Computed values

Formula  Space group  System  Theory  Volume [Å³ per atom]  measured
Cu3CsS2  No. 12  -  r2SCAN+rVV10  19.2  -
AlGd2Ge2H  No. 127  -  r²SCAN  18.1  -
C5H2NBrCl4  P1  no spin  r2SCAN+D4  18.8  -
CrVO4-type vanadium(III) orthophosphate  -  -  GGA-PBE  11.0  volume 10.65 Å³/atom (diffraction)